crystal  symmetry  system  experimental value  theory  result
LuNbSe4  C2/c  -  -  MGGAC  calculated Eg (direct) 0.534 eV
SnPtS2Te2  Imm2  -  -  PBEsol  E_f -0.3 eV per atom
rhombohedral ZrNb3CrN5  R3m, No. 160  -  -  MACE-MPA-0 (machine-learned potential)  bulk modulus B 280 GPa
tetragonal cuprous oxide  P42/mnm, No. 136  -  Cu2O (Pn-3m): formation enthalpy = -167.5 kJ/mol (298 K)  r²SCAN  E_f -0.3 eV per atom
monoclinic CuHg2InS4  Cm, No. 8  -  -  PBEsol  mean atomic volume 23 Å^3/atom
orthorhombic carbon ditelluride  Pbcn, No. 60  -  -  HSE06+D3(BJ)  electron effective mass m* 0.49 m0
rhombohedral InMgSb  R3m, No. 160  ε_biax = -1.2% in the (0001) plane  -  r²SCAN  DOS within ~0.2 eV of EF 0.307 states/eV per atom; strain energy Es 1.542 meV per atom; average in-plane normal stress (+ tensile, − compressive) -0.748 GPa
tetragonal Sc4ZrFe5  P4/mmm, No. 123  -  -  MACE-MPA-0 (machine-learned potential)  E_f -0.1 eV per atom
orthorhombic MnAlSi  Pnma, No. 62  -  -  r²SCAN+rVV10  mean atomic volume 12 Å^3/atom
L12 FePd3  Pm-3m, No. 221  AFM, alternating (111) planes  FePd3 (Cu3Au type, Pm-3m): saturation moment per atom = 1.09 μB (0 K, ordered state)  LDA  net spin moment 0.0 μ_B/atom
cubic molybdenum monocarbide  Fm-3m, No. 225  -  -  MS2  DOS within ~0.2 eV of EF 0.646 states/eV per atom; average electron speed at the Fermi level 5.634 10⁵ m/s; relative energy E_rel vs. the WC-type polymorph 308.9 meV per atom
bcc silicon  -  -  Si (Fd-3m): volume = 20.02 Å³/atom (300 K, diffraction)  HSE06  mean atomic volume 14 Å^3/atom
rhombohedral YNi2TaO6  R3, No. 146  cell parameters taken from ScNi2TaO6  -  PBEsol+U  net spin moment 0.0 μ_B/atom
monoclinic Pt2AuCu2Pd3  C2/m, No. 12  -  -  EAM (force field)  mean atomic volume 14 Å^3/atom
zinc-blende SiSn  -  -  -  PBEsol+SOC  hole effective mass (harmonic mean over directions) 0.067 m0
Cu7Ag  Fm-3m  -  -  r²SCAN  bulk modulus B 152 GPa
trigonal MnNiCl6  P-31m, No. 162  -  -  rev-vdW-DF2  E_f -0.9 eV per atom
hexagonal germanium diiodide  P63mc, No. 186  -  -  r²SCAN+rVV10  hole effective mass (harmonic mean over directions) 1.340 m0
hexagonal scandium monotelluride  P63/mmc, No. 194  ε_biax = -0.75% in the (10-10) plane  -  r²SCAN  DOS within ~0.2 eV of EF 0.580 states/eV per atom; strain energy Es 0.883 meV per atom; average in-plane normal stress (+ tensile, − compressive) -0.768 GPa
cubic Cu3IrIn8  Pm-3m, No. 221  P = 1.5 GPa  -  HISS  mean atomic volume 21 Å^3/atom
RbMgCrI6  P312  -  -  PET-OMat-S (machine-learned potential)  bulk modulus B 11 GPa
cubic MnHg3Se4  P-43m, No. 215  AFM, alternating (111) planes  -  PBEsol  net spin moment 0.0 μ_B/atom
SrMgYTaO6  F-43m  -  -  PBEsol+SOC  calculated band gap Eg 3.1 eV
tetragonal MoPt5  P4/mmm, No. 123  -  -  r²SCAN  DOS within ~0.2 eV of EF 1.158 states/eV per atom